DFT results

NSbSr2Zn in P2_1/m, indium-on-zinc substitution (InZn), 1/8 substitution | r2SCAN | calculated widest band gap in the vicinity of the Fermi level 0.311 eV | calculated HOMO-LUMO gap 0.000 eV
Cs2TeI4 in I4/mmm | LDA | calculated widest band gap in the vicinity of the Fermi level 1.335 eV | calculated HOMO-LUMO gap 1.335 eV
Y2V2O7 in C2/m, N substituting for O (site 3 of 3), 1 in 21 | r2SCAN0 (remark: doubtful) | calculated widest band gap in the vicinity of the Fermi level 2.416 eV
Cd2HgS2Te in I-4m2, In substituting for Cd, 1 in 10 | r2SCAN | calculated widest band gap in the vicinity of the Fermi level 0.452 eV | calculated HOMO-LUMO gap 0.000 eV
Al5As3GaSb3 in Pm | GW (G0W0 from r2SCAN) | calculated widest band gap in the vicinity of the Fermi level 1.359 eV | calculated HOMO-LUMO gap 1.359 eV
wurtzite InP in P63mc | LMBJ | calculated widest band gap in the vicinity of the Fermi level 1.576 eV | calculated HOMO-LUMO gap 1.576 eV; vs measured: InP (P63mc): band gap = 1.42 eV (nanostructure, 300 K, photoluminescence)
BeTe8Zn7 in Amm2, gallium-on-zinc substitution (GaZn) (site 2 of 4), 1/14 substitution | HSE06 | calculated widest band gap in the vicinity of the Fermi level 1.117 eV | calculated HOMO-LUMO gap 0.000 eV
O3SiSr in Pm-3m, calcium-on-strontium substitution (CaSr), 1/8 substitution | optB88-vdW | calculated widest band gap in the vicinity of the Fermi level 3.212 eV | calculated HOMO-LUMO gap 3.212 eV
Br6MgRbSb in P312, chlorine-on-bromine substitution (ClBr), 2.78% Cl-doped | r2SCAN | calculated widest band gap in the vicinity of the Fermi level 3.337 eV | calculated HOMO-LUMO gap 3.337 eV
Cd2MgSe4Zn in P-42m, neutral cadmium self-interstitial (Cd(i)), cell size N_atoms = 32 | HSE06 | calculated widest band gap in the vicinity of the Fermi level 1.273 eV | calculated HOMO-LUMO gap 1.156 eV
CoF6Pt in P-31c | r2SCAN+rVV10 | calculated widest band gap in the vicinity of the Fermi level 1.171 eV | calculated HOMO-LUMO gap 1.171 eV
As2Te3, neutral missing arsenic atom (VAs) in a sheet, cell size N_atoms = 35 | WC | calculated widest band gap in the vicinity of the Fermi level 0.953 eV | calculated HOMO-LUMO gap 0.000 eV